Task: estimate the r2SCAN+U result for LiFeF3 (Fddd).
Answer: calculated minimum direct band gap 3.47 eV

Q: What does HSEsol give for Rb2CuSb (Cmcm)?
A: The calculated minimum direct band gap is 1.85 eV, the calculated Eg^SOC is 1.79 eV, the ρ is 4.20 g/cm^3 and the formation energy ΔEcp relative to the most competing phases is -15 meV atom⁻¹.

Q: What does HSE06 hybrid DFT give for ThHfO4 (C2/c)?
A: The calculated minimum direct band gap is 6.51 eV.

Task: estimate the HSE06 hybrid DFT result for CdCl2-type NiCl2.
Answer: calculated minimum direct band gap 4.34 eV
Experimentally, NiCl2 (R-3m) has a band gap of 4.7 eV (single crystal, 100 K, photoconductivity).

Task: estimate the HSE06 hybrid DFT result for Hg2O (Pccn).
Answer: calculated minimum direct band gap 1.78 eV

Task: estimate the HSE06 hybrid DFT result for LiTiVO4 (Imma).
Answer: calculated minimum direct band gap 2.24 eV

Q: What does r2SCAN+rVV10 give for PaTiSe4 (P2/m)?
A: The calculated minimum direct band gap is 0.34 eV.

Q: What does HSE06 hybrid DFT give for Ta2O5 (I-4m2)?
A: The calculated minimum direct band gap is 2.06 eV.
In the lab, Ta2O5 (Amm2) shows a band gap of 4.0 eV (powder, diffuse reflectance).

Task: estimate the DFT (PBE) result for portlandite (Ca(OH)2).
Answer: calculated minimum direct band gap 4.09 eV

Q: What does r2SCAN+rVV10 give for SrBeF4 (Fddd)?
A: The calculated minimum direct band gap is 8.28 eV.

Q: What does HSE06 hybrid DFT give for ZnGaSbTe (R3m)?
A: The calculated minimum direct band gap is 1.18 eV.

Q: What does HSE06 hybrid DFT give for CeOBr (P6_3/mmc)?
A: The calculated minimum direct band gap is 3.01 eV.